First-principles data

Sn3Si4C3 (P1, No. 1)
functional: SG4
density of electronic states g(E) within roughly 0.4 eV on either side of the Fermi level: 0.206 states/eV per atom

rock-salt ThC
functional: PBEsol+SOC
density of electronic states g(E) within roughly 0.2 eV on either side of the Fermi level: 0.607 states/eV per atom
mean Fermi velocity ⟨vF⟩: 3.461 10⁵ m/s

Ti2VPd8 (C2/m, No. 12), (100) facet, 13.1 Å film
functional: PBEsol
density of electronic states g(E) within roughly 0.2 eV on either side of the Fermi level: 0.765 states/eV per atom

FrKCl2 (R-3m, No. 166), (11-20) facet, 11.7 Å film
functional: HSE12s+SOC
electron affinity (EA): 1.29 eV

SnGe (Pmma, No. 51), (001) facet, 12.3 Å film, hydrogen-capped
functional: HSE06
ionization energy: 4.90 eV

Fr2HCl (R-3m, No. 166)
functional: RS-DDH
calculated largest energy gap near the Fermi level: 5.301 eV
calculated HOMO-LUMO energy gap ΔEHL: 5.301 eV

TiVCrMn (P4mm), Fe substituting for Mn, 1 in 8
functional: r2SCAN+rVV10
substitutional energy: -0.14 eV

ZrCuGa (F-43m, No. 216), neutral Zr monovacancy, 48-atom cell
functional: PBEsol
density of electronic states g(E) within roughly 0.4 eV on either side of the Fermi level: 0.491 states/eV per atom

CuAlCl4 (I-4, No. 82), Cu-site Zn, 12.5% Zn
functional: HSE06
calculated largest energy gap near the Fermi level: 1.827 eV
calculated HOMO-LUMO energy gap ΔEHL: 1.530 eV
M_tot per cell: 1 μB
maximum site-projected spin moment: 0.472 μB
measured: undoped CuAlCl4 (P-42c): optical gap = 4.3 eV (powder, diffuse reflectance edge)

Al3B5N5P3 (Cm, No. 8), ultrathin sheet, 1 layer
functional: HSE06+D3(BJ)
electron effective mass: 0.60 m₀

Sr2MnTeO6 (I4/m), (100) surface, 5.6 Å film
functional: r²SCAN
remark: not the ground state
mean nearest-neighbour (NN) spacing: 1.978 Å
slab thickness between the outermost nuclei: 4.803 Å
shortest interatomic distance d_min: 1.713 Å

Föppl-structure LiO, Li-site Cr (site 1 of 2), 1 in 36
functional: r²SCAN
remark: doubtful
substitutional energy: 1.47 eV

Zr5RuCo4 (P4/mmm), (101) surface, 9.3 Å film
functional: MACE-MPA-0 (machine-learned potential)
surface energy σ: 2.01 J/m²

LaFe4Al8 (I4/mmm), neutral Al vacancy (10-fold site), 26-atom cell
functional: PBEsol
density of electronic states g(E) within roughly 0.4 eV on either side of the Fermi level: 0.702 states/eV per atom
spin polarisation near the Fermi level: -28.68 %
maximum site-projected spin moment: 1.670 μB

cubic BaSnO3 (Pm-3m), Co substituting for Sn, 1 in 8
functional: DD-r2SCANH
calculated HOMO-LUMO energy gap ΔEHL: 2.624 eV
M_tot per cell: 5 μB
maximum site-projected spin moment: 3.469 μB

RbLi2F3 (I4/mmm, No. 139), neutral F monovacancy (4-fold site), 30-atom cell, from the pure elements
functional: r²SCAN
ΔEf: 7.20 eV

MnFe3Ni6 (P2_1/m, No. 11)
functional: PBEsol
total magnetic moment per atom: 1.48 μB per atom

CaLaS2 (P4/mmm, No. 123), (110) facet, 8.6 Å film
functional: HSE06
calculated bandgap: 0.00 eV

Sc4Sb2PS (Cmmm)
functional: r²SCAN
E_form: -1.43 eV atom⁻¹

Yb5Sn3 (I4/mcm), neutral C interstitial, 32-atom cell, Sn-rich
functional: r²SCAN
remark: doubtful
ΔEf: 0.68 eV

3R-CuAlO2, Al-site W, 1 in 13
functional: PBEsol
substitutional energy: 6.27 eV

YSc5AlN7 (Cm), neutral Sc vacancy (site 3 of 5), 42-atom cell, from the pure elements
functional: HSE06
remark: doubtful: it includes the strain energy of another functional's geometry
ΔEf: 10.96 eV

Pd2Au2Al (I4/mmm, No. 139), (101) facet, 8.6 Å film
functional: r²SCAN
work function: 4.53 eV

AgGa7 (Fm-3m), neutral H interstitial, 32-atom cell
functional: LDA
remark: doubtful
density of electronic states g(E) within roughly 0.4 eV on either side of the Fermi level: 0.397 states/eV per atom

VZn3Ga3 (R-3m), neutral V vacancy, 28-atom cell, from the pure elements
functional: r2SCAN+SOC
ΔEf: 2.41 eV

W3Mo2Ge2Si8 (C2/m, No. 12), Ge-site In, 1 in 6
functional: PBEsol
density of electronic states g(E) within roughly 0.4 eV on either side of the Fermi level: 0.186 states/eV per atom

TaNbSe8 (P422), S substituting for Se, 6.25% S
functional: r²SCAN
remark: doubtful: the cells may differ in a second way, such as a distortion that only some of them made, so their differences needn't come from the stated change
cell parameter a: 5.947 Å
length of lattice vector c: 6.448 Å
relative change in volume per atom: -0.463 %

HfSnSe2Te2 (C2/m, No. 12), (100) facet, 18.6 Å film
functional: PBEsol
mean nearest-neighbour (NN) spacing: 2.765 Å
slab thickness between the outermost nuclei: 15.94 Å
shortest interatomic distance d_min: 2.640 Å

RuPt (P4/mmm, No. 123), (110) facet, 7.6 Å film
functional: vdW-DF3-opt1
calculated bandgap: 0.00 eV

Ti4O5 (I4/m, No. 87), Ti-site Cd, 25% Cd
functional: PBEsol+DMFT
largest long-lived d-shell local moment in the paramagnetic state: 0.330 μB
largest instantaneous d-electron local moment: 1.468 μB

TiNH (P4/nmm, No. 129)
functional: MS0
calculated bandgap: 0.00 eV

BaSi2 (C2/m, No. 12), (010) facet, 8.3 Å film
functional: MS1
electron affinity (EA): 3.44 eV
measured: BaSi2 (Pnma): electron affinity = 3.2 eV (film)